RuOs (Pmma) was studied in DFT (r2SCAN), where its magnetization M equals 0.00 μB/atom.
NbCoSi (P-62m) was studied in DFT (r2SCAN), where its formation energy per atom equals -0.59 eV atom⁻¹.
Bi15Te22 (Cm) was studied in r²SCAN+rVV10, where its shear elastic modulus equals 7 GPa and its Young's modulus (Y) equals 18 GPa.
NbPo2 (P6_3/mmc) was studied in r²SCAN+rVV10 (remark: the magnetic order is undecided), where its max. atomic moment equals 0.74 μ_B, its saturation magnetic polarisation J_s equals 0.00 T and its ferromagnetic stabilization energy relative to the lowest competing magnetic order equals -2 meV per magnetic atom.
Within DFT (r2SCAN), the (031) surface of Co2Ni (Immm) is found to have a surface energy of 2.23 J/m2.
Within DFT (r2SCAN), Ti7Nb2N9 (R-3m) is found to have a cell volume per atom of 9.8 A^3/atom.
CsNaBa2Hg2Te2Se2F2 (C2/m) was studied in DFT (r2SCAN), where its formation energy per atom equals -1.84 eV atom⁻¹.
Bi4Ti3O12 (Cc) was studied in hybrid DFT (HSE06), where its calculated electronic band gap equals 3.81 eV. Measurements on Bi4Ti3O12 (orthorhombic layered perovskite (Aurivillius), Aea2) find a band gap of 3.33 eV (powder, UV-vis diffuse reflectance spectroscopy).
Within DFT (r2SCAN), Lu2Zn6Th2O6S7 (Amm2) is found to have a cell volume per atom of 17.8 A^3/atom.
Within DFT (r2SCAN), HfCoCuSn (F-43m) is found to have a magnetization M of 0.00 μB/atom.
Pt35SnS36 (Pmmm) was studied in r²SCANh, where its formation energy per atom equals -0.59 eV atom⁻¹.
Within r²SCAN+rVV10, Ba4TiBi4 (210) (P-43n) (remark: may be polar) is found to have a surface energy of 0.67 J/m2.
Within r²SCAN+rVV10, LaReO4(CO3) (Pca21) is found to have a formation energy per atom of -2.31 eV atom⁻¹.
Within DFT (r2SCAN), Hf3TaWSi3N (P-31m) is found to have a cell volume per atom of 15.0 A^3/atom.
Within DFT (r2SCAN), CaAl4SiN6 (P2_1) is found to have a shear elastic modulus of 107 GPa and a Young's modulus (Y) of 270 GPa.
Within DFT (r2SCAN), La8ScTi3Ru4O24 (P-1) is found to have a magnetization M of 0.03 μB/atom.